Simulation summary

Within MS2, Ca2MgSi2O7 (P-421m) is found to have an incompressibility of 96 GPa. Measurements on it find a bulk modulus of 99 GPa (powder, synchrotron X-ray diffraction below about 1.7 GPa).
Pd2TiIn (Fm-3m) was studied in HSE06+D3, where its Ti spin moment equals 0.49 μB.
Within HSE06+D3, ZnSnSb2 (I-42d) is found to have a ΔH_f of -0.05 eV atom⁻¹.
Ba2ZnWO6 (Fm-3m) was studied in r2SCAN+rVV10, where its energy of cohesion equals 5.94 eV atom⁻¹.
FeSO4 (Pnma) was studied in r2SCAN+D3 (remark: D3 may have made this false; in its own antiferromagnetic order), where its magnetization M equals 0.00 Bohr magnetons per atom.
Within r2SCANh, tetragonal Hf3 Si2 (P4/mbm) is found to have a unit-cell edge length a of 6.993 Å and a cell length c of 3.673 Å. When Hf3 Si2 (P4/mbm) is measured, a = 6.988, c = 3.675 Å (X-ray diffraction).
Within BEEF-vdW, with its ensemble's spread, C15 LaRu2 (Fd-3m) is found to have a ΔH_f of -0.14 eV atom⁻¹.
tetragonal K2 Se6 Sn2 Zn1 (P4/ncc) was studied in RPBE (remark: it relaxed far from the starting structure), where its V/N equals 36.3 Å³/atom. When it is measured, the volume is 29.55 Å³/atom (293 K, diffraction).
CrOCl (Pmmn) was studied in HSEsol, where its magnetization M equals 1.00 Bohr magnetons per atom.
Within evGW0, monoclinic In1 K1 S2 (C2/c) (based on the r²SCAN-rVV10 crystal structure) is found to have a computed band gap of 4.13 eV.
Within r2SCAN0, CaMg2Bi2 (P-3m1) is found to have a computed band gap of 2.05 eV.
tetragonal CsPb2Br5 (I4/mcm) was studied in revPBE, where its elastic stiffness c33 equals 10.1 GPa, its elastic stiffness c44 equals 3.2 GPa and its elastic stiffness c66 equals 9.0 GPa.